Simulation summary

Task: estimate the PBEsol result for a (11-20)-oriented Al₄AgCo₂ surface (R3m, no. 160) (5.6 Å slab).
Answer: γ_surf 1.5 J/m²

Q: What does TM give for the (100) surface of BiPO4 (Cmcm) (7.0 Å film)?
A: The ionization potential (IP) is 6.2 eV.

Q: What does r2SCAN+rVV10 give for Ca substituting for Y in YAg2Si2 (I4/mmm) (1 in 5)?
A: The DOS within ~0.4 eV of E_F is 0.220 states/eV per atom.

Q: What does PET-OMat-S (machine-learned potential) give for SmNaSe₂ (R-3m, no. 166)?
A: The formation enthalpy is -1.7 eV/atom.

Q: What does HSE06 give for MnFe₂ (P-3m1, no. 164) (remark: doubtful)?
A: The magnetic moment is 3.3 Bohr magnetons per atom.

Task: estimate the r2SCAN result for a (100)-oriented TlAuS₂ surface (P4/mbm, no. 127) (11.1 Å slab).
Answer: electron affinity χ 5.0 eV

Task: estimate the PBEsol result for Cu₂SrBaO₈ (P1, no. 1) (remark: doubtful: it relaxed to a cell whose proportions differ from the given one's by over 8%).
Answer: atomic volume 14 A^3/atom

Task: estimate the PBEsol result for PbSn₃Cu₂ (Pn-3m, no. 224).
Answer: bulk modulus 71 GPa

Q: What does r2SCAN+rVV10 give for a (100)-oriented Ga₃In₂Sb₅ surface (I-4m2, no. 119) (4.4 Å slab)?
A: The electron affinity χ is 4.0 eV.

Q: What does r2SCAN give for a neutral Ti vacancy in IrNbTaTi (F-43m, no. 216) (periodic cell with 32 atoms)?
A: The DOS within ~0.4 eV of E_F is 0.783 states/eV per atom.

Q: What does rVV10 give for a neutral S vacancy (site 1 of 3) in Sn₅S₆Se₄ (P-3m1, no. 164) (periodic cell with 45 atoms)?
A: The computed largest spacing between adjacent energy levels near the Fermi level is 0.460 eV and the computed electronic gap between occupied and empty levels is 0.460 eV.
Experimentally, undoped SnS1.2Se0.8 (alloy, P-3m1) has a band gap of 1.71 eV (300 K, piezoreflectance).

Q: What does PBEsol+D3(BJ) give for a 2D form of Bi₂Sb₂S₃Se₃ (remark: doubtful)?
A: The ionization potential (IP) is 5.4 eV.

Task: estimate the r2SCAN result for Nb₂ScYO₈ (I-4, no. 82) (remark: doubtful).
Answer: m_h* (harmonic average over directions) 1.985 m_e

Q: What does BLYP give for a (110)-oriented Al₂Ca₃Ge₄ surface (C2/m, no. 12) (3.8 Å slab)?
A: The computed VBM–CBM gap is 0.2 eV.

Task: estimate the PBEsol result for neutral H at an interstitial site in MoTi₄C₄N (R-3m, no. 166) (40-atom supercell, referenced to the pure elements).
Answer: E_form 1.2 eV

Q: What does r2SCAN+SOC give for a (11-20)-oriented ScSb surface (P6₃/mmc, no. 194) (10.2 Å slab) (remark: doubtful)?
A: The DOS within ~0.2 eV of E_F is 0.251 states/eV per atom.